DFT results

* WMoTe4 in C2/m, -0.8% uniaxial strain along [001]: rev-vdW-DF2 maximum distance from Mo to its first-shell neighbors 2.732 angstrom, strain averaged over the two transverse directions 0.158 %
* Pt1 S8 Zr3 in R-3m, rhombohedral, biaxial ε∥ = -2%, (11-20) plane: DFT (r2SCAN) hole effective mass mh* harmonically averaged over directions 0.599 m_e
* w-BN in P6_3mc, hexagonal: PET-OMat-S+D3(BJ) (machine-learned potential) (remark: without LO-TO splitting) highest phonon wavenumber at q = 0 (without LO–TO splitting) 1124 1/cm [measured: BN (hexagonal, AA' stacking, P63/mmc): highest zone-centre phonon 1367 cm⁻¹ (infrared spectroscopy)]
* N5 V3 Zr2 in R-3m, rhombohedral, at the lattice parameters of Zr2Nb3N5: DFT (PBEsol) (remark: doubtful) density of states within about 0.2 eV of the Fermi energy 0.910 states/eV per atom, spin polarization near EF 18.33 %, highest spin moment of any atom 1.069 Bohr magnetons